compound  symmetry  observed  method  remark  result
orthorhombic NaOsO3  Pnma  -  r2SCAN0  -  isotropic shear modulus 110 GPa; orientation-averaged Young's modulus 275 GPa; Poisson coefficient ν in the isotropic approximation 0.247; c11 328 GPa; c12 80.6 GPa; c13 159 GPa
indium arsenide (InAs)  -  highest zone-centre phonon = 217.3 cm⁻¹ (zinc blende, 300 K, Raman)  rev-vdW-DF2  without LO-TO splitting  ω_max(Γ) 203 cm-1
cubic calcium hexaboride (CaB6)  Pm-3m  -  SCAN  -  c33 462 GPa; c44 46.6 GPa; c66 46.6 GPa
rutile manganese(II) fluoride  P42/mnm  longitudinal speed of sound = 5.777 km/s (rutile, 298 K, isotropic Hill average from single-crystal elastic constants, ultrasonic pulse), transverse speed of sound = 2.764 km/s (rutile, 293 K, Hill average of single-crystal constants, pulse ultrasonic), Debye temperature = 402.7 K (rutile, 300 K, from elastic constants, Hill average of single-crystal constants, pulse ultrasonic)  MS2  -  longitudinal sound speed 5.76 km/s; speed of sound (shear) 2.64 km/s; T_Debye 364 K